[PET-OMAD-S+D3(BJ) (machine-learned potential)] WMoS2Te2 in P3m1, -3% biaxial strain in the (0001) plane: atomic volume = 18.6 Å^3/atom
[DFT (PBEsol)] GaAl4P5 in Imm2, at 1 GPa: atomic volume = 20.2 Å^3/atom
[DFT (LDA)] N8 Si5 Zr1 in I-4, tetragonal (remark: doubtful): direction-averaged hole mass mh (harmonic mean) = 1.564 m0
[GFN1-xTB (tight binding)] 27R-SiC in R3m, +3% biaxial strain in the (0001) plane: atomic volume = 11.9 Å^3/atom [experiment: unstrained SiC (27-layer polytype, R3m): volume = 10.34 Å³/atom (diffraction)]
[DFT (PBEsol)] Ag1 Pt1 Ta3 W3 in Pmmm, orthorhombic: bulk modulus K = 256 GPa
[BLYP] Mg3CdO4 in Pm-3m, -1% biaxial strain in the (001) plane: conduction-band effective mass = 0.24 m0
[PET-OMAD-S (machine-learned potential)] Ge1 In1 Sb1 Se4 in I-4m2, tetragonal: atomic volume = 24.7 Å^3/atom
[WC] Cs2 F4 Hg1 in I4/mmm, tetragonal: atomic volume = 22.2 Å^3/atom
[HSE03] Co1 P1 S4, ultrathin sheet: calculated bandgap = 1.95 eV
[DFT (LDA)] Ga1 N1 in P-6m2, hexagonal: atomic volume = 9.9 Å^3/atom [experiment: Ga1 N1 (P63mc): volume = 11.52 Å³/atom (diffraction)]
[DFT (LDA)] C2 Si1 W1 in P-4m2, tetragonal: DOS near EF (about ±0.2 eV) = 0.656 states/eV per atom, average electron speed at the Fermi level = 4.161 10⁵ m/s
[HSEsol] Cl3 I3 Pb1 Ti1, ultrathin sheet, in-plane εxx = εyy = +0.8%: calculated minimum direct band gap = 2.278 eV
[PBE+D3(BJ)] Al1 B3 N4 in Imm2, orthorhombic, under 1 GPa: atomic volume = 10.0 Å^3/atom
[DFT (LDA)] Al3 Ir1 Mn3 Sn1 in P-6m2, hexagonal, -2.4% biaxial strain parallel to (0001): maximum site-projected spin moment = 1.687 μB
[DFT (PBE)] Cd3 Cu2 P10 in R3m, rhombohedral, under uniaxial strain of -0.5% in the [1-100] direction: total energy per atom referenced to zero strain = 0.183 meV/atom, stress along the uniaxial loading direction (positive for tension) = -0.591 GPa
[PET-OMAD-S (machine-learned potential)] Cd6 S3 Se1 Te2 in P3m1, trigonal: elastic stiffness coefficient c44 = 13.29 GPa, polycrystalline Poisson's ratio ν (Hill average) = 0.365, longitudinal wave velocity of the polycrystalline aggregate = 3.595 km s⁻¹, shear sound speed (polycrystalline) = 1.658 km s⁻¹, Debye temperature derived from elastic moduli = 182.6 K
[DFT (PBEsol)] Al1 Bi2 Ir1 O6 in P4/mmm, tetragonal: calculated bandgap = 0.00 eV
[PBE+D3(BJ)] TiSnTaS6 in P3m1: DOS near EF (about ±0.2 eV) = 0.272 states/eV per atom
[DFT (LDA)] SrCa3Zn2N4 in Amm2, +1.5% biaxial strain in the (001) plane, other dimensions held: calculated bandgap = 0.72 eV
[rev-vdW-DF2] CdZnO2 in P4/mmm, at 1 GPa: calculated bandgap = 0.00 eV
[PET-OMat-S (machine-learned potential)] Mg4 P8 Si1 Sn3 in P3m1, trigonal: elastic stiffness coefficient c44 = 20.55 GPa
[DFT (PBE)] Cd4Se3S in P-43m, -0.5% biaxial strain in the (001) plane: atomic volume = 28.8 Å^3/atom
[DFT (PBEsol)] Mg3 Mn1 O4 in C2/m, monoclinic, +1.5% strain along [001], no Poisson relaxation: net spin moment = 0.00 Bohr magnetons per atom
[DFT (r2SCAN)] Ge1 Pd1 Pt3 Si3 in Pm, monoclinic, (010) plane strained biaxially by +1%, remaining dimensions unchanged: average nearest-neighbour interatomic distance = 2.438 angstrom, smallest first-neighbour distance of palladium = 2.471 angstrom, largest Pd–ligand distance in the first coordination shell = 3.032 angstrom